Simulation summary

r2SCAN+rVV10 predicts that Cs₂ThCl₄F₂ [C2/m] has a nearest neighbours (Th–F) of 2.15 Å, a nearest neighbours (Th–Cl) of 2.73 Å and a nearest neighbours (Cs–F) of 2.97 Å.

HSE06 gives La2MgRhO6 [P21/c] a mean electron effective mass of 4.10 m_e.

r²SCAN predicts that Zr₃PtAu₂Al₃ [P-62m] has a field gradient Vzz (Zr) of -6.08 ×10²¹ V/m², a field gradient's asymmetry (Zr) of 0.86, a quadrupole coupling size (Zr) of 25.9 MHz, a highest NQR line (Zr) of 7.00 MHz, a field gradient Vzz (Al) of 0.77 ×10²¹ V/m² and a field gradient's asymmetry (Al) of 0.43.

r²SCAN gives EuPt₂InSi [P4/nmm] a resistivity times mean free path along worst axis of 20.4 ×10⁻¹⁶ Ω m².

HSE06 predicts that LiSrNp₂O₈ [C2/m] has a theoretical least direct gap of 2.35 eV.

r2SCAN+U predicts that NaCePuCl₆ [P4₂nm] has a magnetisation of 0.29 T.

r2SCAN+rVV10 predicts that TlPaOBr4 [C2/m] has an electron mass within layers of 14 m_e, an electron density of states mass of 14 m_e, an effective density of conduction states at 300 K of 1.4e+21 per cm³, a distance to the next conduction band of 0.18 eV, a hole mass of 2.1 m_e and a hole mass within layers of 1.9 m_e.

r²SCAN predicts that TiNbNi [Fddd] has a resistivity times mean free path along worst axis of 20.9 ×10⁻¹⁶ Ω m² and a spin polarisation of current of -12 %.

r²SCAN gives Cu₅Al [C2/m] a unscreened plasma energy of free electrons of 8.64 eV, a least unscreened plasma energy over polarisations of 8.37 eV, a lowest plasmon of 11.98 eV, a plasmonic quality −ε1/ε2 at 633 nm of 4.1, a sunlight absorbed by an opaque piece of 19 % and a daylight through a 10 nm film of 52 %.

r²SCAN predicts that Heusler LiNi₂Sn has a states at the Fermi level of 0.57 per eV per atom.

r²SCAN predicts that Mo₃Ru [Pm-3n] has a plasma frequency of 5.04 eV, a rms Fermi velocity of 3.85 ×10⁵ m/s and a resistivity times mean free path of 7.92 ×10⁻¹⁶ Ω m².

GW (G0W0@r2SCAN) gives pseudowollastonite-type strontium germanate a theoretical band gap of 6.43 eV. Experiment gives it a band gap of 5.2 eV (optical transmission).

r2SCAN shifted to the HSE06 gap gives K₂Ga₄O₇ [P-31m] an onset of direct absorption at 1 per μm of 5.00 eV, a theoretical onset above band gap of 0.11 eV, an onset of direct absorption at 10 per μm of 5.61 eV, a direct absorption at 589 nm of 0.00 per μm and an efficiency of an ideal solar cell 0.5 μm thick by direct absorption of 0.0 %.

r²SCAN gives TaIrZn₂ [Pmmn] a permittivity at 633 nm (ε1) of 5.5 and a permittivity at 633 nm (ε2) of 23.

r²SCAN gives Nb₅Si [Cmmm] a formation energy of -0.21 eV/atom.

r²SCAN gives Y4CuAg2Al [R-3m] a mean interband ε2 from 800 to 2500 nm of 25.